crystal; symmetry; system; theory; remark; result; experiment
Tl2CoI4; I-42m; -; r2SCAN; -; atomic volume 39 Å³/atom; -
LuPtIn; P-62m; without spin polarization; r2SCAN; -; formation energy from the elements -1.1 eV per atom; -
Si3Br7; R-3; -; r2SCAN+rVV10; -; formation energy from the elements -0.6 eV per atom; -
cinnabar (HgS); -; -; HSE06; -; theoretical minimum direct band gap 2.40 eV; band gap 2.0 eV (α (cinnabar, hexagonal))
PbSeO3; Pnma; -; PBE; -; "ρ_calc 6.62 g/cm³; energy above the lowest-energy combination of other phases 13 meV/atom; cohesive energy of the solid 4.01 eV per atom"; PbSeO3 (monoclinic, P21/m): density 7 g/cm³ (298 K)
Tl5Se2Br; I4/mcm; -; HSE06+D3; -; formation energy from the elements -0.5 eV per atom; formation enthalpy -384.3 kJ/mol, or -0.4979 eV/atom (298 K, EMF)
Dy2O2S; P-3m1; -; HSE06; 4f levels left out; theoretical minimum direct band gap 4.37 eV; -
CdCrO3(SO4); P21; -; LDA; -; atomic volume 15 Å³/atom; -
Cr2O3; R-3c; -; PBE; -; "site magnetic moment (max.) 2.22 Bohr magnetons; μ_0M_s 0.00 T; lowest energy among non-FM spin configurations, referenced to FM -124.5 meV per magnetic atom"; ordered moment 2.8 μB (corundum, for Cr, neutron diffraction)
Ba2MnTeO6; Fm-3m; -; PBE; -; "site magnetic moment (max.) 3.73 Bohr magnetons; μ_0M_s 0.00 T; absolute value of the spin polarization at EF 0.0 %; lowest energy among non-FM spin configurations, referenced to FM -129 meV per magnetic atom"; ordered moment 4.34 μB (for Mn, 2.1 K, neutron powder diffraction)
CsLaO2; P-3m1; -; r2SCAN+rVV10; -; formation energy from the elements -2.8 eV per atom; -
Ca2ThF8; I4/mmm; -; PBE0; -; formation energy from the elements -4.2 eV per atom; -
L10 Ni2FeGa; I4/mmm; -; PBE; -; atomic volume 12 Å³/atom; -
Be2SiO4; I-42d; -; r2SCAN; -; bulk modulus 205 GPa; Be2SiO4 (phenakite, R-3): bulk modulus 201 GPa (single crystal, isothermal, single-crystal XRD compression)
NiF3; P21/c; -; r2SCAN+U; -; "site magnetic moment (max.) 1.67 Bohr magnetons; μ_0M_s 0.26 T; lowest energy among non-FM spin configurations, referenced to FM 9.5 meV per magnetic atom"; -
NaLiS; P4/nmm; -; r2SCANh; -; atomic volume 17 Å³/atom; -
Li2TiF6; P42/mnm; -; HSE06; -; atomic volume 11 Å³/atom; volume 10.64 Å³/atom (diffraction)
LaRhIn5; P4/mmm; -; r2SCAN; -; bulk modulus 73 GPa; -
Rb2AgP; Cmcm; -; HSE06; -; formation energy from the elements -0.3 eV per atom; -
KCN; P21/m; -; r2SCAN; -; atomic volume 19 Å³/atom; -
Ruddlesden-Popper Sr3Fe2O6; I4/mmm; -; r2SCAN+U+rVV10; -; net magnetic moment μ 0.0 μB/atom; -
K2SiF6; P-3m1; -; QSGW with the vertex; -; "vertex-corrected QSGW band gap 14.41 eV; minimum vertical gap Eg,dir at the vertex-corrected QSGW level 14.43 eV"; K2SiF6 (Fm-3m): optical gap 9.6 eV (powder, 7.3 K, exciton peak in synchrotron VUV luminescence excitation spectrum)
Tl2PdI4Br2; Pc; -; r2SCAN+rVV10; -; theoretical energy gap 0.5 eV; -
rock salt AgBr; -; -; r2SCAN+rVV10; -; "ρ_calc 6.61 g/cm³; energy above the lowest-energy combination of other phases -53 meV/atom; cohesive energy of the solid 2.76 eV per atom"; density 6.47 g/cm³ (face centered cubic), cohesive energy 477 kJ/mol, or 2.47 eV per atom (heats of formation)
CuZnBS3; Cc; -; HSEsol; -; net magnetic moment μ 0.0 μB/atom; -
PtSeBr; C2/m; -; HSE06+D3; -; theoretical energy gap 1.9 eV; -
CaBeVN3; P21; -; HSE06; -; theoretical energy gap 3.0 eV; -
CsMnSe2; I-4m2; -; r2SCAN+rVV10; -; formation energy from the elements -1.0 eV per atom; -
CaOs2P2; I4/mmm; without spin polarization; r2SCAN+rVV10; -; atomic volume 16 Å³/atom; -
Li2SeBr6; R-3; -; r2SCAN+rVV10; -; net magnetic moment μ 0.0 μB/atom; -
K2O3(ClO4); Cmcm; -; r2SCAN; -; theoretical energy gap 1.7 eV; -
Ti6RhGa; Pm-3; -; PBE; -; "ρ_calc 5.94 g/cm³; cohesive energy of the solid 5.36 eV per atom; DOS(EF) 1.67 per eV per atom"; -